| Formula | Symmetry | System | Functional | Result | measured |
|---|---|---|---|---|---|
| Cu2InLuO4 | P-3m1 | - | PBE | shear modulus (Hill average) 36.79 GPa; Young's modulus (Hill average) 100.2 GPa; elastic constant C11 171.4 GPa; elastic constant C12 64.42 GPa; elastic constant C13 90.84 GPa | - |
| GaNbO4 | P2_1/c | - | MACE-MPA-0 (machine-learned potential) | shear modulus (Hill average) 83.61 GPa; Young's modulus (Hill average) 221.8 GPa; Poisson's ratio (Hill average) 0.327; longitudinal speed of sound in a polycrystal 7.311 km/s; transverse speed of sound in a polycrystal 3.709 km/s; elastic Debye temperature 568.5 K | - |
| LiNaSc2Se4 | P4/mmm | - | PBE | shear modulus (Hill average) 37.03 GPa; Young's modulus (Hill average) 92.03 GPa; elastic constant C11 110.8 GPa; elastic constant C12 24.81 GPa; elastic constant C13 26.17 GPa; elastic constant C33 170.7 GPa | - |
| Pb2HfSnO6 | C2/m | - | SevenNet-0+D3(BJ) (machine-learned potential) | shear modulus (Hill average) 69.10 GPa; Young's modulus (Hill average) 181.3 GPa; Poisson's ratio (Hill average) 0.312; longitudinal speed of sound in a polycrystal 5.101 km/s; transverse speed of sound in a polycrystal 2.667 km/s; elastic Debye temperature 370.3 K | - |
| Hg3SSe2 | I-4m2 | - | PBE | shear modulus (Hill average) 13.95 GPa; Young's modulus (Hill average) 37.93 GPa; elastic constant C11 69.40 GPa; elastic constant C12 25.98 GPa; elastic constant C13 39.91 GPa; elastic constant C33 54.69 GPa | - |
| cubic O3SrTi | - | - | SevenNet-0 (machine-learned potential) | shear modulus (Hill average) 98.94 GPa; Young's modulus (Hill average) 247.8 GPa; elastic constant C11 302.1 GPa; elastic constant C12 99.18 GPa; elastic constant C44 97.28 GPa; Poisson's ratio (Hill average) 0.252 | shear modulus = 117 GPa (perovskite, isotropic aggregate value), Young's modulus = 285 GPa, C11 = 317.6 GPa (cubic perovskite, single crystal, 295 K), C12 = 102 GPa (cubic perovskite, single crystal, 300 K, resonant ultrasound spectroscopy), C44 = 121.5 GPa (single crystal, 300 K), Poisson's ratio = 0.237 |
| Ge11Sn | P3m1 | - | PBEsol | shear modulus (Hill average) 40.74 GPa; Young's modulus (Hill average) 100.8 GPa; elastic constant C11 121.4 GPa; elastic constant C12 41.04 GPa; elastic constant C13 26.34 GPa; elastic constant C33 147.0 GPa | - |
| TiZn2 | I4/mmm | - | PET-OMat-S (machine-learned potential) | shear modulus (Hill average) 49.22 GPa; Young's modulus (Hill average) 126.2 GPa; energy relative to the P63/mmc structure 15.31 meV/atom; Poisson's ratio (Hill average) 0.282; longitudinal speed of sound in a polycrystal 4.996 km/s; transverse speed of sound in a polycrystal 2.754 km/s | - |
| BrCsI2Sn perovskite | P4/mmm | - | MACE-MPA-0 (machine-learned potential) | shear modulus (Hill average) 8.26 GPa; Young's modulus (Hill average) 21.52 GPa; elastic constant C11 37.75 GPa; elastic constant C12 5.93 GPa; elastic constant C13 8.27 GPa; elastic constant C33 43.28 GPa | - |
| wurtzite InSb | P63mc | - | LDA | shear modulus (Hill average) 21.80 GPa; Young's modulus (Hill average) 56.54 GPa; elastic constant C11 77.73 GPa; elastic constant C12 33.95 GPa; elastic constant C13 25.54 GPa; elastic constant C33 91.42 GPa | InSb (F-43m): shear modulus = 23 GPa (isotropic average); InSb (zincblende, F-43m): Young's modulus = 61.9 GPa (isotropic polycrystal average) |
| GeNi6Pd2Si7 | Pm | - | MACE-MPA-0 (machine-learned potential) | shear modulus (Hill average) 66.40 GPa; Young's modulus (Hill average) 174.2 GPa; Poisson's ratio (Hill average) 0.312; longitudinal speed of sound in a polycrystal 6.026 km/s; transverse speed of sound in a polycrystal 3.152 km/s; elastic Debye temperature 447.0 K | - |
| InSbPAs | Pmm2 | - | PET-MAD-S 1.6 (machine-learned potential) | shear modulus (Hill average) 21.60 GPa; Young's modulus (Hill average) 53.67 GPa; Poisson's ratio (Hill average) 0.242; longitudinal speed of sound in a polycrystal 3.283 km/s; transverse speed of sound in a polycrystal 1.915 km/s; elastic Debye temperature 218.8 K | - |
| rutile O2Ti | P4_2/mnm | - | CHGNet 0.3.0 (machine-learned potential) | shear modulus (Hill average) 90.82 GPa; Young's modulus (Hill average) 236.1 GPa; elastic constant C11 246.1 GPa; elastic constant C12 160.5 GPa; elastic constant C13 148.8 GPa; elastic constant C33 387.9 GPa | shear modulus = 113.1 GPa (rutile), Young's modulus = 282 GPa (rutile, polycrystal, 298 K), C11 = 270 GPa (rutile, single crystal), C12 = 176.6 GPa (rutile), C13 = 146 GPa (rutile, 298 K), C33 = 484 GPa (rutile, single crystal, 298 K, adiabatic) |
| In2GaAlS6 | P-6m2 | - | SevenNet-0 (machine-learned potential) | shear modulus (Hill average) 19.61 GPa; Young's modulus (Hill average) 53.90 GPa; elastic constant C11 92.55 GPa; elastic constant C12 71.64 GPa; elastic constant C13 52.12 GPa; elastic constant C33 108.0 GPa | - |
| GeO7Sc2Si | C2/m | C2/m order with 100% unlike pairs | rigid-ion Morse (force field) | shear modulus (Hill average) 69.49 GPa; Young's modulus (Hill average) 182.8 GPa; highest zone-centre vibration of the computed cell 1048 cm⁻¹; energy relative to the Cm order 0.329 meV/atom | - |
| HgCdSe2 | P3m1 | - | PBEsol | shear modulus (Hill average) 14.11 GPa; Young's modulus (Hill average) 38.78 GPa; elastic constant C11 71.63 GPa; elastic constant C12 45.18 GPa; elastic constant C13 36.92 GPa; elastic constant C33 81.31 GPa | - |
| trigonal Te | P3_121 | - | RPBE+D3 | shear modulus (Hill average) 16.74 GPa; Young's modulus (Hill average) 40.34 GPa; elastic constant C11 34.26 GPa; elastic constant C12 6.68 GPa; elastic constant C13 19.67 GPa; elastic constant C33 65.09 GPa | shear modulus = 16.7 GPa (A8), Young's modulus = 43 GPa (trigonal), C11 = 34.4 GPa (single crystal), C12 = 9 GPa (single crystal, 293 K, ultrasonic), C13 = 25.7 GPa (single crystal), C33 = 70.8 GPa (trigonal, single crystal, 298 K) |
| AlN2Sc | P3m1 | - | PBE | shear modulus (Hill average) 65.03 GPa; Young's modulus (Hill average) 171.4 GPa; elastic constant C11 261.1 GPa; elastic constant C12 113.0 GPa; elastic constant C13 120.1 GPa | - |
| Ga2W | P6_3/mmc | - | MACE-MPA-0 (machine-learned potential) | shear modulus (Hill average) 30.94 GPa; Young's modulus (Hill average) 86.17 GPa; elastic constant C11 140.7 GPa; elastic constant C12 120.5 GPa; elastic constant C13 126.7 GPa; elastic constant C33 202.1 GPa | - |
| Ba4KOSb3 | I4/mcm | - | PBE | shear modulus (Hill average) 16.48 GPa; Young's modulus (Hill average) 40.55 GPa; elastic constant C11 47.55 GPa; elastic constant C12 10.73 GPa; elastic constant C13 15.47 GPa | - |
| NbO6Sr2Zr | P4/mmm | - | MACE-MPA-0 (machine-learned potential) | shear modulus (Hill average) 77.58 GPa; Young's modulus (Hill average) 200.1 GPa; elastic constant C11 316.3 GPa; elastic constant C12 81.00 GPa; elastic constant C13 81.96 GPa; elastic constant C33 306.5 GPa | - |
| In5N6Sc | Cm | - | GFN1-xTB (tight binding) | shear modulus (Hill average) 30.35 GPa; Young's modulus (Hill average) 80.26 GPa | - |
| InN2Sc | P4/mmm | - | SevenNet-0 (machine-learned potential) | shear modulus (Hill average) 91.72 GPa; Young's modulus (Hill average) 236.1 GPa; elastic constant C11 314.3 GPa; elastic constant C12 94.55 GPa; elastic constant C13 136.7 GPa; elastic constant C33 299.0 GPa | - |
| Ba2ZrTiO6 | P4/mmm | - | PBE | shear modulus (Hill average) 98.06 GPa; Young's modulus (Hill average) 242.5 GPa; elastic constant C11 283.1 GPa; elastic constant C12 87.63 GPa; elastic constant C13 87.93 GPa | - |
| Bi2InO6Sc | R3 | - | MACE-MPA-0 (machine-learned potential) | shear modulus (Hill average) 37.13 GPa; Young's modulus (Hill average) 97.06 GPa; elastic constant C11 164.0 GPa; elastic constant C12 88.02 GPa; elastic constant C13 39.85 GPa; elastic constant C33 118.3 GPa | - |
| cubic GeSe | - | - | r2SCAN+rVV10 | shear modulus (Hill average) 49.41 GPa; Young's modulus (Hill average) 118.6 GPa; elastic constant C11 184.0 GPa; elastic constant C12 6.82 GPa; elastic constant C44 32.73 GPa; Poisson's ratio (Hill average) 0.200 | - |
| Al2Ni3Pt3 | Pmmm | - | PET-OMat-S (machine-learned potential) | shear modulus (Hill average) 80.62 GPa; Young's modulus (Hill average) 213.1 GPa | - |
| Cu5Ir3 | Cmm2 | - | PET-OMat-S (machine-learned potential) | shear modulus (Hill average) 67.98 GPa; Young's modulus (Hill average) 183.0 GPa; Poisson's ratio (Hill average) 0.346; longitudinal speed of sound in a polycrystal 4.513 km/s; transverse speed of sound in a polycrystal 2.191 km/s; elastic Debye temperature 310.9 K | - |
| AlIn2N3 | Immm | - | PBEsol | shear modulus (Hill average) 119.2 GPa; Young's modulus (Hill average) 298.0 GPa; Poisson's ratio (Hill average) 0.250; longitudinal speed of sound in a polycrystal 6.972 km/s; transverse speed of sound in a polycrystal 4.026 km/s | - |
| Ba2TiO4 | I4/mmm | - | PBEsol | shear modulus (Hill average) 59.27 GPa; Young's modulus (Hill average) 151.8 GPa; elastic constant C11 213.0 GPa; elastic constant C12 78.18 GPa; elastic constant C13 68.61 GPa | - |
| Br3La3Sc | Pm-3m | - | PET-OMat-S (machine-learned potential) | shear modulus (Hill average) 18.08 GPa; Young's modulus (Hill average) 46.16 GPa; elastic constant C11 70.12 GPa; elastic constant C12 16.62 GPa; elastic constant C44 13.84 GPa; Poisson's ratio (Hill average) 0.277 | - |
| N7Ti4Zr3 | R3m | - | MACE-MPA-0 (machine-learned potential) | shear modulus (Hill average) 137.8 GPa; Young's modulus (Hill average) 350.4 GPa; elastic constant C11 426.8 GPa; elastic constant C12 154.7 GPa; elastic constant C13 178.0 GPa; elastic constant C33 425.5 GPa | - |